Simulation summary

According to MACE-MPA-0 (machine-learned potential), In2AlNSb2 (P3m1) (remark: without LO-TO splitting) has an ω_max(Γ) of 650 cm-1. At the GGA-PBEsol level, Pb2HfTiO6 (Imm2) shows a computed min. direct gap of 2.715 eV. According to GGA-PBE, Na2CdSn (P63/mmc) has a ρ of 4.082 g/cm3, a mean nearest-neighbour (NN) spacing of 3.142 Å, an a-axis length of 5.069 Å, a unit cell dimension c of 10.13 Å and an average of the 3 shortest interatomic distances from the Cd site of 2.926 Å. In the lab, it shows a = 4.99, c = 10.111 Å (diffraction). At the WC level, CoLa2O6Ti (Fm-3m) (at 16 GPa) shows a total magnetic moment per atom of 0.10 Bohr magnetons per atom. At the PET-OMat-S (machine-learned potential) level, Al6C10Hf3Zr3 (P3m1) (at 5 GPa) shows an average volume per atom of 11.8 Å³ per atom. At the GGA-PBEsol level, Cr2Pt2SnSb (R3m) (remark: not the ground state) shows an average volume per atom of 19.1 Å³ per atom. According to optB88-vdW, STe3W2 (P3m1) has a computed min. direct gap of 0.435 eV. At the MACE-MPA-0 (machine-learned potential) level, Bi2Ni (P31m) shows a lowest zone-centre optic mode frequency (negative when imaginary) of 41.03 cm-1. According to PET-MAD-S 1.6 (machine-learned potential), Ti4Si3Ge (P2/m) has an E_form of -0.52 eV/atom. At the GGA-PBE level, CHf2N (Pm) shows a N(E) within ~0.4 eV of E_F of 0.224 states/eV per atom. At the GGA-PBEsol level, K2Na2OCl2 (I4/mmm) (remark: without LO-TO splitting) shows an ω_max(Γ) of 419 cm-1. At the PET-OMat-S (machine-learned potential) level, MgNi4S6 (R-3) shows a bulk modulus of 105 GPa.